Compound & Symmetry & Case & observed & Theory & Mean atomic volume [Å³/atom] \\
\hline
K2NiF4-type Ba2PbO4 & - & - & volume = 17.44 Å³/atom (diffraction) & optB88-vdW & 18.6 \\
CuCo2S4 & Fd-3m & +0.8% biaxial strain in the (001) plane & unstrained CuCo2S4 (Fd-3m): volume = 15.14 Å³/atom (diffraction) & PET-OMat-S (machine-learned potential) & 15.3 \\
ZnTa2O6 & P42/mnm & -0.8% uniaxial strain along [110] & unstrained ZnTa2O6 (Pbcn): volume = 11.32 Å³/atom (diffraction) & GGA-PBE & 11.8 \\
WMo3O12 & Pm & -1.2% (001) biaxial strain & - & rVV10 & 12.8 \\
K2Si2O5 & I41/a & -2% (110) biaxial strain & unstrained K2Si2O5 (Cc): volume = 15.15 Å³/atom (150 K, diffraction) & GGA-PBEsol & 16.2 \\
ZrMo3N4 & P2/m & - & - & GGA-PBE & 10.6 \\
Y4Sb2Te3 & P-43m & - & - & GGA-PBE & 41.1 \\
TiW & Cmmm & +3% (010) biaxial strain & - & PET-OMAD-S (machine-learned potential) & 16.0 \\
In5P3As2 & I-4m2 & - & - & MACE-MPA-0 (machine-learned potential) & 27.8 \\
PdNi3Ge4 & Pm & pressurized to 1.5 GPa & - & PET-OMat-S (machine-learned potential) & 14.3 \\
In5NP4 & R3m & - & - & MACE-MPA-0 (machine-learned potential) & 24.4 \\
CdGe2SiS5 & Cm & - & - & GGA-PBE & 20.8 \\